First-principles data

Calculations on CaSnO3 [Pnma] with revPBE yield a bulk modulus of 134 GPa. Experimentally, it has a bulk modulus of 166 GPa (powder, ultrasonic interferometry). With RPA, we obtain for rock-salt ScN [Fm-3m] (on the r2SCAN structure) an energy of formation of -2.10 eV/atom. When it is measured, the formation enthalpy is -313.8 kJ/mol (cubic, 298 K).